| Formula | Symmetry | System | experimental value | Theory | Remark | Result |
|---|---|---|---|---|---|---|
| TaZr2 | I4/mmm, No. 139 | - | - | GGA-PBEsol | doubtful | Fermi-surface average of v_F 2.774 10⁵ m/s |
| Al3Zn2 | R-3m, No. 166 | - | - | BLYP | - | ΔE_f -0.05 eV/atom |
| Cs2MgC2O6 | R-3m | - | - | r²SCAN | doubtful: it relaxed to a cell whose proportions differ from the given one's by over 8% | ΔE_f -2.02 eV/atom |
| CaLa2O6Ti | R-3, No. 148 | - | - | GGA-PBEsol | - | ΔE_f -3.34 eV/atom |
| zinc monoselenide | Fm-3m, No. 225 | - | - | LDA | - | DOS within ~0.2 eV of E_F 0.353 states/eV per atom; Fermi-surface average of v_F 5.171 10⁵ m/s |
| I6LuSb | C2, No. 5 | - | - | r2SCAN+D3(BJ) | - | ΔE_f -1.24 eV/atom |
| AgNiP | F-43m, No. 216 | - | - | WC | - | ΔE_f 0.05 eV/atom |
| Mo2Ag2Cu | I4mm | at 4 GPa | - | HSE | - | DOS within ~0.2 eV of E_F 0.533 states/eV per atom |
| Mg6O3SSe2 | P1, No. 1 | - | - | B3PW91 | - | calculated direct gap E_g,dir 3.224 eV |
| chalcostibite copper antimony disulphide | - | -1.2% biaxial strain in the (100) plane | unstrained CuSbS2 (Pnma): volume 20.70 Å³/atom (diffraction) | GGA-PBEsol | - | average volume per atom 19.7 A^3/atom |
| VZn3 | P6_3/mmc, No. 194 | - | - | GGA-PBEsol | - | net magnetic moment μ 0.18 μ_B/atom |
| GaGe5 | P-3m1, No. 164 | - | - | PET-MAD-S 1.6 (machine-learned potential) | doubtful: it relaxed to a cell whose proportions differ from the given one's by over 8%; without LO-TO splitting | ω_max(Γ) 154 cm⁻¹ |
| cubic antiperovskite Ca3GeO | Pm-3m, No. 221 | - | Ca3GeO (Imma): band gap 0.8 eV (powder, diffuse reflectance) | B3PW91 | - | calculated direct gap E_g,dir 0.938 eV |
| AsGaHf4N2 | P-6m2, No. 187 | - | - | r²SCAN | - | electron-phonon resistivity at 300 K 47.0 uOhm cm |
| Cs3Po2S2Ta | Fmm2, No. 42 | - | - | r²SCAN | - | calculated band gap E_g 2.00 eV |
| Al2C4MoTi5 | P-3m1, No. 164 | - | - | r²SCAN | - | DOS within ~0.4 eV of E_F 0.330 states/eV per atom |
| Nb8Pd | I4/mmm, No. 139 | - | - | r²SCAN | - | average volume per atom 17.7 A^3/atom |
| orthorhombic silicon(IV) sulfide | - | - | - | r2SCAN+D4 | - | calculated band gap E_g 3.17 eV |
| AlInLa | P6_3/mmc, No. 194 | - | - | optPBE-vdW | - | G_Hill 40.01 GPa; polycrystalline Young's modulus (Hill) 97.24 GPa; single-crystal elastic constant C11 118.9 GPa; single-crystal elastic constant C12 30.39 GPa; single-crystal elastic constant C13 40.50 GPa; single-crystal elastic constant C33 66.37 GPa |
| Al3MnRh2 | P4/mmm, No. 123 | - | - | TPSS | doubtful: it includes the strain energy of another functional's geometry | ΔE_f -0.80 eV/atom |
| tantalum(V) oxide | Cmmm, No. 65 | +1% biaxial strain in the (001) plane | unstrained Ta2O5 (Pmmm): volume 12.73 Å³/atom (diffraction) | r²SCAN | - | average volume per atom 14.0 A^3/atom |
| ordered PbHf0.5Ti0.5O3 | Imm2, No. 44 | - | - | HSE | - | calculated direct gap E_g,dir 3.240 eV |
| wurtzite gallium mononitride | P6_3mc, No. 186 | +1% biaxial strain in the (10-10) plane | unstrained GaN (P63mc): volume 11.52 Å³/atom (diffraction) | GFN1-xTB (tight binding) | - | average volume per atom 13.1 A^3/atom |
| AsCuZn2 | Fm-3m, No. 225 | - | - | HSE | - | lowest ω_opt(Γ) (< 0 if imaginary) 59.14 cm⁻¹ |